Simulation summary

Formula; Symmetry; experimental value; Theory; Formation enthalpy [eV/atom]
TlBaI₃; R3̄, #148; -; r2SCAN+rVV10; -1.46
Ta₃Nb₈; C2/m, #12; -; DFT (r2SCAN); 0.00
BaCdSbH; P4/nmm, #129; -; r2SCAN+rVV10; -0.73
Zr₃PtP; Cmcm, #63; -; DFT (r2SCAN); -1.12
HfV₈W₃; P3m1, #156; -; DFT (r2SCAN); -0.04
Cs2TlMnCl6; Fm-3m; -; r2SCAN+U+rVV10; -1.74
ZrTaW₄; F4̄3m, #216; -; DFT (r2SCAN); -0.05
LiAgPbCl₆; P3̄1c, #163; -; r2SCAN+rVV10; -1.14
Ac2InCrS6; P21/c; -; DFT (r2SCAN); -1.72
ordered La₃AsTe₀.₅Se₁.₅; C2/m, #12; -; r2SCAN+rVV10; -2.08
Na3Li2AtO6; C2/m; -; DFT (r2SCAN); -1.43
CaFeTi₂N₄; Cmcm, #63; -; DFT (r2SCAN); -1.29
Pd₅AuGe; P4/mmm, #123; -; DFT (r2SCAN); -0.28
WMn₃B₄; Pm, #6; -; DFT (r2SCAN); -0.44
dititanium nitride; P3̄1m, #162; Ti2N (P42/mnm): formation enthalpy -397.4 kJ/mol (handbook value quoted as experimental); DFT (r2SCAN); -1.39
C₄H₉NO; P2₁/c, #14; -; r2SCAN+rVV10; -0.35
KMgHgCl5; C2/c; -; r2SCAN+rVV10; -1.70
ZrCoGa5; P4/mmm; -; DFT (r2SCAN); -0.41
HfZr₂Sb₃; Cmcm, #63; -; DFT (r2SCAN); -0.76
W₂CoPt; I4/mmm, #139; -; DFT (r2SCAN); -0.03
BaSr₂PbBr₈; Pmmm, #47; -; r2SCAN+rVV10; -2.08
C16H16Np; P21/c; -; r2SCAN+rVV10; -0.04
Ba₂Ca(BO₃)₂; R3̄m, #166; -; DFT (r2SCAN); -3.10
Y₂MgRu₅B₂; P4/mbm, #127; -; DFT (r2SCAN); -0.33
vanadium trioxide; P2₁/c, #14; V2O3 (rhombohedral, R-3c): formation enthalpy -1219.6 kJ/mol, or -2.5281 eV/atom (298 K); r2SCAN+U; -2.42
Sc2TiIr3; P4/mmm; -; DFT (r2SCAN); -1.05
Ti₅B₂Bi; I4/mcm, #140; -; DFT (r2SCAN); -0.45
Ba₂AgP₂; C2/m, #12; -; r2SCAN+rVV10; -0.98
Fr2LiAsO4; Cmc21; -; DFT (r2SCAN); -1.89
In₅Sn₂Bi₅; C2/m, #12; -; r2SCAN+rVV10; 0.09
Ag₂AtF·H₂O; P2₁, #4; -; r2SCAN+rVV10; -0.86
YPd₃Pt₂; R3̄m, #166; -; DFT (r2SCAN); -0.62